DFT results

Within HSE06, K2BaF4 (No. 141) is found to have a calculated band gap of 8.06 eV.
Within r²SCAN, Ca3C3Cl2 (No. 63) is found to have a calculated band gap of 1.54 eV.
Cr2Ta2O11 (R-3m) was studied in HSE06, where its calculated band gap equals 3.27 eV.
Y(CO3)2 (I-42d) was studied in HSE06, where its calculated band gap equals 0.00 eV.
Ag2ZrTeO6 (No. 146) was studied in HSE06, where its calculated band gap equals 2.43 eV.
Within HSE06, potassium ozonide (No. 140) is found to have a calculated band gap of 3.35 eV.
Within HSE06, Mn5O8 (No. 12) is found to have a calculated band gap of 2.66 eV.
Within GW (G₀W₀@HSE06), B1 baria is found to have a calculated band gap of 4.30 eV. Experiment gives BaO (Fm-3m) a band gap of 4.0 eV (rocksalt).
Within r²SCAN+rVV10, BiInTe (No. 164) is found to have a calculated band gap of 0.00 eV.
BaCu2O2 (No. 141) was studied in r²SCANh, where its calculated band gap equals 2.34 eV.
Within HSE06, ordered ZnSnSb0.5P1.5 (No. 5) is found to have a calculated band gap of 1.05 eV.
Li2HgSiO4 (I-42m) was studied in r²SCAN, where its calculated band gap equals 1.69 eV.
defect chalcopyrite magnesium gallium selenide was studied in HSE06, where its calculated band gap equals 2.97 eV. When MgGa2Se4 (I-4) is measured, the band gap is 2.96 eV (defect chalcopyrite-like, tetragonal, powder, 300 K, UV-Vis-NIR diffuse reflectance).
scheelite-type barium molybdate(VI) (No. 88) was studied in PBE0, where its calculated band gap equals 6.50 eV. When BaMoO4 (I41/a) is measured, the optical gap is 4.3 eV (scheelite, powder, solid-state synthesis at 900 C, crystallite size 154 nm, UV-Vis absorption).
Within r²SCAN, PrNiHg (P-62m) (remark: 4f levels left out) is found to have a calculated band gap of 0.00 eV.
Within r²SCAN+rVV10, (NO)(BrF4) (No. 108) is found to have a calculated band gap of 1.94 eV.